Computed values

According to LDA, Zr₂TiSnN₄Cl₄ (space group Fmm2, orthorhombic) has an energy relative to the composition-weighted average of ZrTiN₂Cl₂ and ZrSnN₂Cl₂ in their Pmm2 forms of 4.712 meV per atom. According to rev-vdW-DF2, a neutral Zr vacancy (V_Zr) in PbZrTe₃ (space group R3m, rhombohedral) (supercell of 35 atoms) has a DOS within ~0.4 eV of EF of 0.366 states/eV per atom. According to r2SCAN+rVV10, a neutral S vacancy (site 3 of 4) in WMo3S8 (space group Pmm2) (24-atom cell) has a computed widest gap in the density of states around EF of 0.505 eV and a computed ε(lowest unoccupied) − ε(highest occupied) of 0.505 eV. According to PET-OMat-S (machine-learned potential), MgPtTiO₄ (space group Imma, orthorhombic) has an atomic volume of 12.3 Å³/atom. According to HSE06@PBE, Al2GaB3N6 (space group Cm) has a computed band-gap energy of 4.40 eV. At the SCAN level, the (010) surface plane of In₂GaPSb₂ (space group Imm2, orthorhombic) (20.0-Å-thick slab) shows a work function of 4.57 eV. At the PBE level, the (110) surface plane of GeSiO₄ (space group C222₁, orthorhombic) (10.2-Å-thick slab) (remark: doubtful: a label or description may not fit the structure that was computed) shows an ionization energy of 8.36 eV. At the LDA level, the (110) surface plane of TiMo (space group C2/m, monoclinic) (6.9-Å-thick slab) shows an average nearest-neighbor distance ⟨dNN⟩ of 2.511 Å, a height difference between the highest and lowest nuclei in the film of 5.512 Å and a shortest interatomic distance of 2.461 Å. According to PBEsol, the (112̄0) surface plane of AuInTe₂ (space group P3m1, trigonal) (4.5-Å-thick slab) has an average nearest-neighbor distance ⟨dNN⟩ of 2.670 Å, a height difference between the highest and lowest nuclei in the film of 3.377 Å and a shortest interatomic distance of 2.604 Å. According to AM05, the (100) surface plane of rutile molybdenum(IV) oxide (space group P4₂/mnm, tetragonal) (11.7-Å-thick slab) has a computed band-gap energy of 0.00 eV. At the PBE level, the (110) surface plane of KTlI₂ (space group P4/mmm, tetragonal) (12.2-Å-thick slab) shows an ionization energy of 5.27 eV. According to PBE, the (11-20) surface of ScInN2 (space group R-3m) (8.2 Å film) has a surface energy per unit area of 1.98 J/m². At the PBEsol level, a slab model of the (100) surface of hafnium titanate (about 8 Å thick, with selenium in place of the outermost oxygen) shows a conduction band minimum below the vacuum level of 4.43 eV. According to PBEsol, MoRuN₂ (space group P6₃/mmc, hexagonal) has a bulk modulus B of 358 GPa. According to SCAN, the (010) surface plane of In₃Al₂P₄Sb (space group Cm, monoclinic) (6.2-Å-thick slab) has a conduction band minimum below the vacuum level of 4.73 eV. Measurements on NaNbO3 (Pbcm) find a formation enthalpy of -1315.9 kJ/mol (298 K). At the MACE-MPA-0 (machine-learned potential) level, ilmenite-type sodium niobium oxide (space group R3̄, rhombohedral) shows a formation enthalpy of -2.59 eV atom⁻¹. At the PBEsol level, the (010) surface plane of Zn₂SO (space group Cm, monoclinic) (5.2-Å-thick slab) shows an ionization energy of 6.19 eV. According to PBEsol+D3(BJ), Sn2SiGeS4Se4 (space group C2) has a hole effective mass (harmonic mean over directions) of 0.665 mₑ. According to HSE06@PBE, the (010) surface of PbSn2O3 (space group P21/m) (5.9 Å film) has a computed Eg^dir of 2.208 eV. According to rev-vdW-DF2, GeSb₂Se₄ (space group R3m, rhombohedral) has an atomic volume of 26.0 Å³/atom. As measured, CoTiO3 (R-3) has an ordered moment of 3.08 μB (ilmenite, for Co, 1.5 K, neutron powder diffraction). At the PBE0 level, CoTiO3 (space group R-3) shows a largest single-site spin moment (m_max) of 2.600 μ_B. According to BLYP, the (110) surface plane of IrNiCuAl₃ (space group P4mm, tetragonal) (4.2-Å-thick slab) (remark: doubtful: it includes the strain energy of another functional's geometry) has a surface energy per unit area of 1.08 J/m². At the r²SCAN level, the (110) surface of RhNiAl2 (space group P4/mmm) (8.3 Å film) shows a surface energy per unit area of 1.80 J/m². At the r2SCAN+rVV10 level, a neutral Se antisite on the Mo site (Se_Mo) (site 1 of 3) in WMo₃Se₈ (space group Pmm2, orthorhombic) (24-atom cell, chemical potentials of the pure elements) shows an energy of formation of 5.49 eV. According to PBEsol, the neutral N self-interstitial (Nᵢ) in Ge₅SiN₈ (space group I4̄, tetragonal) (supercell of 28 atoms) has a total spin magnetic moment of the cell of 1 μ_B and a largest single-site spin moment (m_max) of 0.194 μ_B. At the PBEsol level, Bi substituting for Pb in PbCdS2 (space group R-3m) (1 in 7) (remark: doubtful) shows a substitution energy E_sub of 1.01 eV. At the r²SCAN level, K2NiF6 (space group Fm-3m) shows an atomic volume of 14.3 Å³/atom. At the PBEsol level, a neutral Al antisite on the Ga site (Al_Ga) in Al₂InGaO₆ (space group R3, rhombohedral) (40-atom cell, chemical potentials of the pure elements) (remark: doubtful: the cell isn't fully relaxed) shows an energy of formation of -2.76 eV. According to LDA, Pb on the In site (Pb_In) (site 2 of 2) in InGaAlN₃ (space group Cm, monoclinic) (sublattice concentration 1/6) has a total spin magnetic moment of the cell of 0.926 μ_B and a largest single-site spin moment (m_max) of 0.236 μ_B. According to r²SCAN, the (010) surface plane of Hf₂V₂CN₃ (space group C2/m, monoclinic) (6.1-Å-thick slab) has a work function of 3.57 eV. According to HSE06@PBE, a neutral Te vacancy (V_Te) (site 1 of 3) in ZnCd₅Te₆ (space group P31m, trigonal) (supercell of 36 atoms) has a computed widest gap in the density of states around EF of 1.917 eV and a computed ε(lowest unoccupied) − ε(highest occupied) of 1.917 eV. According to rVV10, a neutral Ge vacancy (V_Ge) in a sheet of GeSb₂Se₂Te₂ (supercell of 28 atoms) has a vertical height h between the lowest and highest atoms of 11.00 Å, a mean outward relaxation of the nearest neighbours around the defect of -0.120 Å and a greatest distance moved by any host atom of 1.007 Å.